{"compound": "simple cubic Si", "system": "+2.25% equibiaxial strain in (001), other strain components zero", "method": "optB88-vdW", "remark": "doubtful: the k-mesh, or the interpolation on it, may be too coarse", "elastic strain energy [meV/atom]": 11.63, "avg. in-plane stress (+ = tension) [GPa]": 4.383}
{"compound": "tetragonal LaZn₃Al", "space_group": "I4mm", "system": "+1.6% uniaxial deformation along [110], cell otherwise fixed", "method": "hybrid DFT (HSE06)", "density of states N(E) averaged over approximately EF ± 0.2 eV [states/eV per atom]": 0.321}
{"compound": "monoclinic MnSbS₂Br", "space_group": "C2/m", "system": "biaxial ε∥ = -1%, (001) plane", "experiment": "unstrained MnSbS2Br (C2/m): volume 23.38 Å³/atom (diffraction)", "method": "DFT (PBEsol)", "atomic volume [Å³/atom]": 21.7}
{"compound": "monoclinic Li₃VO₄", "space_group": "C2/m", "method": "DFT (PBEsol)", "polycrystalline shear modulus in the Voigt-Reuss-Hill approximation [GPa]": 76.30, "isotropic Young's modulus in the Voigt–Reuss–Hill (VRH) scheme [GPa]": 186.3, "Poisson's ratio νH in the Hill approximation": 0.221, "longitudinal sound velocity vl (polycrystalline) [km s⁻¹]": 7.875, "shear sound speed (polycrystalline) [km s⁻¹]": 4.713}
{"compound": "rhombohedral Ru₃Co₂Ga₅", "space_group": "R-3m", "method": "DFT (PBEsol)", "atomic volume [Å³/atom]": 12.7}
{"compound": "trigonal In₂NBi", "space_group": "P3m1", "system": "lattice parameters set to In₂NSb values", "method": "HLE17", "calculated band gap Eg [eV]": 0.00}
{"compound": "alpha-Mg₂C₃", "system": "6 GPa", "method": "r2SCAN+rVV10", "atomic volume [Å³/atom]": 11.7}
{"compound": "triclinic Sb₄Ta₂O₁₁", "space_group": "P-1", "method": "DFT (PBEsol)", "remark": "doubtful: two programs disagree under PBEsol", "conduction-band effective mass [mₑ]": 1.09}
{"compound": "cubic TlYbF₃", "space_group": "Pm-3m", "method": "DSH", "remark": "4f levels left out", "calculated direct band gap [eV]": 7.278, "median energy of optical excitations [eV]": 11.68}
{"compound": "cubic MgHfCo₂", "space_group": "Fm-3m", "method": "PET-OMat-S (machine-learned potential)", "bulk modulus [GPa]": 136}
{"compound": "tetragonal Nb₂MoRu", "space_group": "P4/mmm", "method": "DFT (r2SCAN)", "C33 [GPa]": 432.4, "C44 [GPa]": 78.97, "Poisson's ratio νH in the Hill approximation": 0.318, "longitudinal sound velocity vl (polycrystalline) [km s⁻¹]": 6.157, "shear sound speed (polycrystalline) [km s⁻¹]": 3.181, "θD^el [K]": 418.6}
{"compound": "rhombohedral Au₃Cu₂", "space_group": "R-3m", "method": "HSE12", "calculated band gap Eg [eV]": 0.00}
{"compound": "MnFeAu4Ga2", "space_group": "P4/mmm", "system": "on the lattice of MnFePt4Ga2", "method": "DFT (r2SCAN)", "density of states N(E) averaged over approximately EF ± 0.2 eV [states/eV per atom]": 0.413, "spin polarization near the Fermi level [%]": -32.55, "maximum local spin moment [μ_B]": 4.040, "orbital moment of the most magnetic element [μ_B]": -0.020}
{"compound": "tetragonal Cr₂Au₃Cu", "space_group": "P4/mmm", "method": "DFT (PBEsol)", "remark": "not the ground state", "density of states N(E) averaged over approximately EF ± 0.2 eV [states/eV per atom]": 0.793, "spin polarization near the Fermi level [%]": 50.14, "maximum local spin moment [μ_B]": 3.311}
{"compound": "tetragonal YBiTe", "space_group": "P4/nmm", "method": "DFT (PBEsol)", "calculated density [g/cm³]": 8.190, "mean nearest-neighbour (NN) spacing [Å]": 3.109, "unit cell dimension a [Å]": 4.332, "lattice constant c [Å]": 9.194, "average Y-site bond length (9 nearest neighbors) [Å]": 3.267}
{"compound": "monoclinic Co₂Cu₂Ni₃", "space_group": "Cm", "method": "hybrid DFT (HSE06)", "remark": "doubtful: the cell isn't fully relaxed", "calculated band gap Eg [eV]": 0.00}
{"compound": "rhombohedral WPo₃Se₈", "space_group": "R-3m", "method": "rMS-RPBEl", "remark": "doubtful: it includes the strain energy of another functional's geometry", "ΔHf [eV/atom]": 0.00}
{"compound": "2H-InAgO2", "space_group": "P63/mmc", "method": "mBJ", "remark": "doubtful", "directionally averaged hole effective mass (harmonic mean) [mₑ]": 1.429}
{"compound": "orthorhombic Cu₃In₂", "space_group": "Cmce", "method": "DFT (LDA)", "density of states N(E) averaged over approximately EF ± 0.2 eV [states/eV per atom]": 0.323}
{"compound": "CoNi5Cu4", "space_group": "P4/mmm", "system": "-2.4% uniaxial strain along [100], other dimensions held", "method": "DFT (r2SCAN)", "total magnetic moment per atom [μ_B/atom]": 0.37}
{"compound": "tetragonal Y₂MnNi₄As₃", "space_group": "P-4m2", "method": "MS1", "density of states N(E) averaged over approximately EF ± 0.2 eV [states/eV per atom]": 0.544, "spin polarization near the Fermi level [%]": 3.06, "maximum local spin moment [μ_B]": 3.638}
{"compound": "rhombohedral ZrSe₂", "space_group": "R-3m", "method": "r2SCAN+D3(BJ)", "C33 [GPa]": 34.69, "C44 [GPa]": 3.95, "Poisson's ratio νH in the Hill approximation": 0.282}
{"compound": "Ti4CuAl", "space_group": "P4/mmm", "method": "LAK", "density of states N(E) averaged over approximately EF ± 0.2 eV [states/eV per atom]": 0.755}
{"compound": "Ga4Al2As3Bi3", "space_group": "P3m1", "system": "+5.4% shear strain between [11-20] and [0001]", "method": "DFT (r2SCAN)", "calculated band gap Eg [eV]": 0.00}
{"compound": "PtAl5", "space_group": "P-3m1", "system": "on the lattice of NiAl5", "method": "DFT (r2SCAN)", "density of states N(E) averaged over approximately EF ± 0.2 eV [states/eV per atom]": 0.327, "polycrystalline shear modulus in the Voigt-Reuss-Hill approximation [GPa]": 57.99, "isotropic Young's modulus in the Voigt–Reuss–Hill (VRH) scheme [GPa]": 154.4, "C11 [GPa]": 236.1, "C12 [GPa]": 122.4, "C13 [GPa]": 95.87}
{"compound": "rhombohedral Ca₂OsBiO₆", "space_group": "R-3", "system": "biaxial ε∥ = -3%, (0001) plane", "method": "DFT (r2SCAN)", "total magnetic moment per atom [μ_B/atom]": 0.30}
{"compound": "monoclinic Ag₂SiSe₃", "space_group": "Cc", "system": "3 GPa", "method": "DFT (r2SCAN)", "atomic volume [Å³/atom]": 22.1}
{"compound": "tetragonal CaAgF₄", "space_group": "I4/mcm", "method": "optB88-vdW", "atomic volume [Å³/atom]": 14.1}
{"compound": "trigonal BaFeSeO₆", "space_group": "P312", "method": "hybrid DFT (HSE06)", "conduction-band effective mass [mₑ]": 1.45}
{"compound": "monoclinic As₂OS₂", "space_group": "C2/m", "method": "DD-PBE0", "calculated band gap Eg [eV]": 2.02}
{"compound": "orthorhombic Na₂NiO₂", "space_group": "Immm", "system": "biaxial ε∥ = -1%, (100) plane", "method": "DFT (PBEsol)", "directionally averaged hole effective mass (harmonic mean) [mₑ]": 3.473, "elastic strain energy [meV/atom]": 1.487, "avg. in-plane stress (+ = tension) [GPa]": -1.750}
{"compound": "orthorhombic SrBi₂S₄", "space_group": "Cmcm", "method": "DFT (r2SCAN)", "median energy of optical excitations [eV]": 3.763}